Cu2SiSe3 (space group Cmc21) by GGA-PBEsol (remark: doubtful) -> ε(0) 14
cubic BaPt2 (space group Fd-3m) by OFR2 -> formation energy per atom -0.8 eV/atom
tetragonal RuPdGe2 (space group P4/mmm) by HSE -> DOS within ~0.2 eV of E_F 0.285 states/eV per atom, avg. Fermi velocity v_F 7.242 10⁵ m/s
sinoite (disilicon dinitride oxide), under +1.12% shear between [001] and [100] by GGA-PBEsol -> strain energy per atom 0.278 meV per atom, shear stress 0.644 GPa
monoclinic TlCu3S2 (space group C2/m) by r2SCAN+rVV10 -> mean atomic volume 18 A^3/atom
orthorhombic In2GeCl2Br2 (space group Immm) by SCAN+rVV10 -> formation energy per atom -0.9 eV/atom
tetragonal TiGeO4 (space group I-4m2), ε_biax = +1% in the (001) plane by PET-OMAD-S (machine-learned potential) -> mean atomic volume 11 A^3/atom
ζ′-Au5Sn, uniaxial strain ε = +1.5% along [0001] by WC -> DOS within ~0.2 eV of E_F 0.276 states/eV per atom
tetragonal Cu5InGe (space group P4/mmm) by WC (remark: doubtful: it includes the strain energy of another functional's geometry) -> formation energy per atom 0.1 eV/atom
tetragonal germanium disulfide (space group I-42d) by r²SCAN (remark: without LO-TO splitting) -> highest-frequency Γ mode without LO–TO splitting 404 cm^-1
tetragonal Zr8AgAuGa2 (space group P422) by r2SCAN+SOC -> mean atomic volume 21 A^3/atom
Br3F (space group Cmc21), at 6 GPa by rVV10 -> calculated minimum direct energy gap 1.224 eV
orthorhombic gallium(II) sulfide (space group Fmm2) by r2SCAN+D3(BJ) (remark: without LO-TO splitting) -> highest-frequency Γ mode without LO–TO splitting 367 cm^-1 [experimental value: GaS (β, P63/mmc): highest zone-centre phonon 360.7 cm⁻¹ (293 K, A1g, Raman-active modes, Raman scattering)]
triclinic Ba2Sr2Ti2Te7Se (space group P1) by r²SCAN (remark: doubtful: the cell and its end members may not have kept one structure) -> mixing energy relative to BaSrTiSe4 and BaSrTiTe4 in the P21/m structure -2.101 meV per atom
tetragonal Ta5V (space group P4/mmm), uniaxial strain ε = +1.5% along [110] by r2SCAN+D3(BJ)-ATM -> mean atomic volume 17 A^3/atom
orthorhombic yttrium niobate (space group Cmmm) by GGA-PBEsol -> mean atomic volume 13 A^3/atom [experimental value: YNbO4 (C2/c): volume 12.22 Å³/atom (diffraction)]
tetragonal Ca3Cu2Ga (space group P4/mmm) by HSE -> C33 55.28 GPa, C44 24.26 GPa, Poisson's ratio ν_H in the Hill approximation 0.263, speed of sound (longitudinal, polycrystalline) 4.106 km s⁻¹, polycrystalline transverse sound velocity 2.330 km s⁻¹, elastic Debye temperature θ_D 267.0 K
tetragonal AuPd2Zn (space group P4/mmm) by DFT-LDA -> DOS within ~0.2 eV of E_F 0.514 states/eV per atom
tetragonal lithium zinc phosphide (space group P4/nmm) by PET-OMat-S (machine-learned potential) -> Voigt–Reuss–Hill shear modulus 22.82 GPa, VRH Young's modulus 59.46 GPa, C11 117.6 GPa, C12 8.49 GPa, C13 26.22 GPa, C33 95.49 GPa
K2NiF4-type barium orthostannate by r²SCAN -> calculated band gap 3.4 eV
orthorhombic HfIr (space group Pmma) by HSE -> calculated band gap 0.0 eV
cubic CdRh2Zn (space group Fm-3m) by PET-OMAD-S (machine-learned potential) -> speed of sound (longitudinal, polycrystalline) 4.729 km s⁻¹, polycrystalline transverse sound velocity 2.240 km s⁻¹, elastic Debye temperature θ_D 306.9 K
tetragonal BaSrO2 (space group P4/mmm) by RPA@r2SCAN (remark: doubtful: the cell and its end members may not have kept one structure) -> mixing energy relative to BaO and SrO in the Fm-3m structure 51.81 meV per atom
MgNiCuZn (space group F-43m) by HSE (remark: without LO-TO splitting) -> highest-frequency Γ mode without LO–TO splitting 297 cm^-1